Simulation summary

formula, space group, case, measured, method, remark, result
VReS4, -, "free-standing 2D crystal, in-plane εxx = εyy = -1%", -, r2SCAN, -, calculated smallest direct gap 1.507 eV
Mn2PBr, R3m, at 6 GPa, -, LDA, -, magnetic moment 0.49 μB/atom
SnSi2Ge3, Cc, -, -, r2SCAN, -, volume 23.4 Å³/atom
Si2C3, Imma, at 9 GPa, -, r2SCAN+D4, "doubtful: the k-mesh, or the interpolation on it, may be too coarse", density of states within about 0.2 eV of the Fermi level 0.211 states/eV per atom
TiAl2, Immm, at the lattice parameters of NiAl2, -, PBE, without LO-TO splitting, highest zone-center phonon 408 cm-1
Zr2Ta3C5, R-3m, -1.2% (0001) biaxial strain, -, PBEsol, -, volume 11.4 Å³/atom
ErCo4In6, I-42m, -, -, PBE, -, volume 19.6 Å³/atom
Hf3Nb2Cr3N8, Pm, -, -, PBEsol, -, lattice constant a 5.441 Å; lattice constant b 3.092 Å; lattice constant c 9.802 Å; density 10.15 g/cm³; mean distance to the nearest neighbour 2.114 Å; β of the conventional cell 100.9 °
Li3VTe3S, R3m, -, -, SevenNet-l3i5 (machine-learned potential), -, shear modulus (Hill average) 2.76 GPa; Young's modulus (Hill average) 7.68 GPa; elastic constant C11 13.40 GPa; elastic constant C12 10.27 GPa; elastic constant C13 9.27 GPa; elastic constant C33 22.45 GPa
Li2ScTa, Pmm2, "uniaxial ε_[100] = +1.5%, ε⊥ = 0", -, LDA, -, mean distance to the nearest neighbour 2.728 Å; shortest distance from Ta to its first shell of neighbours 2.758 Å; longest distance from Ta to its first shell of neighbours 3.088 Å
Magnéli phase V5O9, P-1, "+2.4% biaxial strain in the (001) plane, other dimensions held", -, PBEsol, -, magnetic moment 0.50 μB/atom
ordered Si0.5Ge0.5, P-3m1, -, -, PBEsol, -, lattice constant a 3.923 Å; lattice constant c 12.86 Å; density 3.904 g/cm³; mean distance to the nearest neighbour 2.387 Å; shortest distance from Ge to its first shell of neighbours 2.402 Å; longest distance from Ge to its first shell of neighbours 2.458 Å
β-GaSe, P63/mmc, -, band gap 2.0 eV, GW (G₀W₀@PBE), -, calculated band gap 1.67 eV
PtMoTe4, P2/m, -, -, rSCAN, doubtful: it includes the strain energy of another functional's geometry, formation energy -0.16 eV/atom
ordered W0.25Mo0.75Si2, C2/m, -, -, r2SCAN, -, density of states within about 0.4 eV of the Fermi level 0.095 states/eV per atom
B3Al4NAs6, R3m, -, -, r2SCAN, -, hole mass (harmonic mean over directions) 0.303 m_e
GaAlAs2, P3m1, -, -, HSE06@PBE, -, calculated band gap 1.46 eV
TaW2MoP4, Pmm2, +3% uniaxial strain along [100], -, PBE, -, longest distance from W to its first shell of neighbours 2.499 Å; mean transverse strain -0.734 %
MnFe3, Pmm2, -, -, PW91, -, calculated band gap 0.00 eV
GaAl2AsSb2, Imm2, at 6 GPa, -, PBEsol, -, volume 24.7 Å³/atom
InAlO3, P63/mmc, at 4.5 GPa, -, rSCAN, -, calculated band gap 3.16 eV
vacancy-ordered double perovskite Cs2TeCl6, -, -, -, PBEsol, -, lowest optical phonon at the zone centre (negative if imaginary) 43.19 cm⁻¹
ordered Sn0.5Ge0.5O2, Cmmm, +3% (010) biaxial strain, -, r2SCAN, -, lowest optical phonon at the zone centre (negative if imaginary) 160.6 cm⁻¹
AlGa3N2P2, P3m1, +2.4% (0001) biaxial strain, -, PBEsol, -, volume 16.0 Å³/atom
InAlN2, P3m1, -, "Al0.5In0.5N (alloy, wurtzite, P63mc): optical gap 2.56 eV (film, sputtered on sapphire, degenerate n-type 10^20-10^21 cm-3, Burstein-Moss shifted)", HSEsol, -, calculated smallest direct gap 1.901 eV
SrCaMoO4, I4mm, -, -, MACE-MPA-0 (machine-learned potential), -, lowest optical phonon at the zone centre (negative if imaginary) -90.69 cm⁻¹
black As, -, -, -, PBE+D3(BJ), -, density of states within about 0.2 eV of the Fermi level 0.088 states/eV per atom
ordered Si1.5Ge0.5C, Cm, -, -, LDA, -, density of states within about 0.4 eV of the Fermi level 0.133 states/eV per atom
Cu2CdHfO4, P-3m1, -, -, PBE, -, magnetic moment 0.02 μB/atom
Nd2CoO4, Fmmm, -, -, r2SCAN, not the ground state; doubtful: it includes the strain energy of another functional's geometry, formation energy -2.85 eV/atom
CuAu-ordered GaAs0.5Sb0.5, P-4m2, at the lattice parameters of Al2AsSb, "unstrained GaAs0.5Sb0.5 (alloy, F-43m): band gap 0.81 eV", HSE06, -, calculated band gap 0.38 eV
cubic K2SiF6, -, under uniaxial strain of +1.6% in the [001] direction, -, PBE, -, electron effective mass 0.58 m_e